Computed values

GGA-PBEsol gives hexagonal WC in P-6m2 (+0.8% uniaxial strain along [0001]) a lowest ω_opt(Γ) (< 0 if imaginary) of 575.0 1/cm.

LDA predicts that LiNbOsSi in F-43m has a lowest ω_opt(Γ) (< 0 if imaginary) of 216.3 1/cm.

PET-MAD-S 1.6 (machine-learned potential) gives Ba2LaO6Zr in C2/m (at 12 gigapascals) a lowest ω_opt(Γ) (< 0 if imaginary) of 84.83 1/cm.

r²SCAN+D3(BJ) predicts that Pd3S3Se2Te in P3m1 has a lowest ω_opt(Γ) (< 0 if imaginary) of 36.44 1/cm.

GGA-PBEsol predicts that CrV4 in R-3m has a lowest ω_opt(Γ) (< 0 if imaginary) of 221.4 1/cm.

PET-MAD-S 1.6 (machine-learned potential) predicts that Mg3S4Se2Zn3 in P3m1 has a lowest ω_opt(Γ) (< 0 if imaginary) of 34.36 1/cm, a mean κ_lat (T = 300 K) of 12.40 W/(m K), a lattice thermal conductivity perpendicular to the c axis at 300 K of 14.70 W/(m K), a c-axis κ_lat at 300 K of 7.786 W/(m K) and an isotropic average of the lattice thermal conductivity tensor at 300 K in the absence of isotopic disorder of 13.01 W/(m K).

r²SCAN predicts that CsCl-type cobalt monoaluminide (under +3.6% shear between [110] and [001]) has a lowest ω_opt(Γ) (< 0 if imaginary) of 322.7 1/cm.

GGA-PBEsol predicts that Au3Hf2Mg in P4/mmm (at 2.5 gigapascals) has a lowest ω_opt(Γ) (< 0 if imaginary) of 56.07 1/cm.

GGA-PBEsol predicts that TaTi2W5 in C2/m (under biaxial strain of +4.5% in the (001) plane) has a lowest ω_opt(Γ) (< 0 if imaginary) of 108.1 1/cm.

GGA-PBEsol gives In3TiAl2Sb6 in Pmm2 a lowest ω_opt(Γ) (< 0 if imaginary) of 26.70 1/cm.

GGA-PBEsol predicts that Ag2CuRbS2 in I4/mmm has a lowest ω_opt(Γ) (< 0 if imaginary) of -55.27 1/cm.

HSE12 predicts that CdSe (cadmium(II) selenide) in P4_2/mnm (under +2.4% shear between [110] and [001]) has a lowest ω_opt(Γ) (< 0 if imaginary) of 17.42 1/cm.

GGA-PBEsol predicts that Sr2PdSe in R-3m has a lowest ω_opt(Γ) (< 0 if imaginary) of 83.49 1/cm.

GGA-PBEsol predicts that K2PdF3Cl in Amm2 has a lowest ω_opt(Γ) (< 0 if imaginary) of 70.67 1/cm, a ⟨ε∞⟩ of 2.614 and an orientationally averaged refractive index in the long-wavelength limit of 1.617.

GGA-PBEsol predicts that CGaTi2 in R-3m has a lowest ω_opt(Γ) (< 0 if imaginary) of 132.1 1/cm, a phonon-induced electrical resistivity parallel to the basal plane at 300 K of 11.45 micro-ohm cm, a phonon-limited resistivity along the c axis at 300 K of 38.78 micro-ohm cm, an e-ph coupling constant of 0.217 and a mean free path of electrons at 300 K of 10.99 nm.

SevenNet-l3i5 (machine-learned potential) gives AlBaSc in P4/nmm (remark: doubtful: it relaxed to a cell whose proportions differ from the given one's by over 8%) a lowest ω_opt(Γ) (< 0 if imaginary) of 46.27 1/cm.

GGA-PBEsol gives AgInTe2 (silver indium ditelluride) in P-4m2 a lowest ω_opt(Γ) (< 0 if imaginary) of 31.21 1/cm, a mean κ_lat (T = 300 K) of 2.970 W/(m K), a c-axis κ_lat at 300 K of 2.789 W/(m K) and an isotropic average of the lattice thermal conductivity tensor at 300 K in the absence of isotopic disorder of 2.986 W/(m K). Experiment gives AgInTe2 (I-42d) a thermal conductivity of 2.05 W/(m K) (polycrystal, 295 K, laser flash).

GGA-PBEsol predicts that Ba3La in Cmmm (remark: doubtful: it relaxed to a cell whose proportions differ from the given one's by over 8%) has a lowest ω_opt(Γ) (< 0 if imaginary) of 32.45 1/cm.

PET-OMat-S (machine-learned potential) gives Ga4C3 in R-3m (+0.8% biaxial strain in the (0001) plane) a lowest ω_opt(Γ) (< 0 if imaginary) of 88.67 1/cm.

PET-OMat-S (machine-learned potential) predicts that AsNiSc2 in Amm2 (under biaxial strain of -1% in the (001) plane) has a lowest ω_opt(Γ) (< 0 if imaginary) of 127.7 1/cm.

r²SCAN predicts that CaYPt2 in P4/mmm (-1.5% uniaxial strain along [001]) has a lowest ω_opt(Γ) (< 0 if imaginary) of 72.45 1/cm.

MACE-MPA-0 (machine-learned potential) predicts that LaAu2Pt3 in Cmmm has a lowest ω_opt(Γ) (< 0 if imaginary) of 25.87 1/cm.

GGA-PBEsol gives Ca2HfP4Zr in P2/m a lowest ω_opt(Γ) (< 0 if imaginary) of 96.64 1/cm.

r²SCAN gives AlIn4Sb5 in R3m a lowest ω_opt(Γ) (< 0 if imaginary) of 26.98 1/cm, a mean κ_lat (T = 300 K) of 12.03 W/(m K), a lattice thermal conductivity perpendicular to the c axis at 300 K of 13.63 W/(m K) and an isotropic average of the lattice thermal conductivity tensor at 300 K in the absence of isotopic disorder of 12.11 W/(m K).

PET-OMAD-S (machine-learned potential) gives HgMgSe2 in P3m1 a lowest ω_opt(Γ) (< 0 if imaginary) of 17.12 1/cm.

r²SCAN gives Cd3ZnTe3S in Pmm2 (-2% uniaxial strain along [001]) a lowest ω_opt(Γ) (< 0 if imaginary) of 31.86 1/cm.

GGA-PBEsol gives HfTiW6 in Cmmm a lowest ω_opt(Γ) (< 0 if imaginary) of 129.0 1/cm, an e-ph coupling constant of 0.396 and a mean free path of electrons at 300 K of 9.089 nm.

r²SCAN predicts that BaClF in P-6m2 has a lowest ω_opt(Γ) (< 0 if imaginary) of 97.63 1/cm, a mean κ_lat (T = 300 K) of 2.055 W/(m K), a c-axis κ_lat at 300 K of 1.556 W/(m K) and an isotropic average of the lattice thermal conductivity tensor at 300 K in the absence of isotopic disorder of 2.061 W/(m K).

GGA-PBEsol gives HfN2Y in R-3m a lowest ω_opt(Γ) (< 0 if imaginary) of 141.5 1/cm.

PET-OMAD-S (machine-learned potential) predicts that AuCuSi2Sr in I-4m2 (+0.8% axial strain in the [001] direction) has a lowest ω_opt(Γ) (< 0 if imaginary) of 70.98 1/cm.

HSE predicts that InN (indium mononitride) in P-6m2 has a lowest ω_opt(Γ) (< 0 if imaginary) of 197.4 1/cm.

PBEsol+D3 predicts that AsGeRb in P3m1 has a lowest ω_opt(Γ) (< 0 if imaginary) of 74.45 1/cm.